DFT results

La1 Nb1 O4 (P2/c, No. 13) by r²SCAN → compression modulus 144 GPa; vs experiment: La1 Nb1 O4 (C2/c): bulk modulus = 111 GPa
C1 Ga1 Mg3 (Pm-3m, No. 221) by RPBE → compression modulus 60 GPa
K6 Nb1 O16 Ta1 (C2, No. 5) by SevenNet-l3i5 (machine-learned potential) → compression modulus 31 GPa
Hg1 Y1 (Pm-3m, No. 221), with the lattice vectors of MgY by MACE-MPA-0 (machine-learned potential) → compression modulus 46 GPa
Cd3SSe2 (I-4m2) by SevenNet-0 (machine-learned potential) → compression modulus 47 GPa
rock-salt ZrN (Fm-3m, No. 225) by CHGNet 0.3.0 (machine-learned potential) → compression modulus 220 GPa; vs experiment: bulk modulus = 248 GPa
Mg1 Te2 Zn1 (R3m, No. 160) by PET-OMAD-S (machine-learned potential) → compression modulus 40 GPa
Ge-I by r²SCAN → compression modulus 72 GPa; vs experiment: bulk modulus = 77.2 GPa